| formula | symmetry | system | functional | mean atomic volume [Å^3/atom] | measured |
|---|---|---|---|---|---|
| Rb3FeTi7O17 | Cm | - | PBE+U | 13.5 | - |
| orthorhombic ordered Ti0.5Hf0.5O2 | Cmmm | - | PBE+U | 11.8 | - |
| Ti3W9Al4 | C2 | -0.8% biaxial strain in the (001) plane | MACE-MPA-0 (machine-learned potential) | 15.4 | - |
| Pb2BiNbO6 | Pmm2 | - | MACE-MPA-0 (machine-learned potential) | 18.0 | - |
| rock-salt potassium chloride | - | - | PBEsol+D3 | 30.5 | volume 30.94 Å³/atom (diffraction) |
| rhombohedral IrCoNi2Si8 | R3m | pressure: 6 GPa | PET-OMat-S (machine-learned potential) | 13.3 | - |
| rhombohedral HgCuSTe | R3m | - | PBE | 25.7 | - |
| tetragonal ordered Ni3Ge0.5Si0.5 | P4/mmm | (001) biaxial strain, ε = -1% | PET-OMAD-S (machine-learned potential) | 10.5 | - |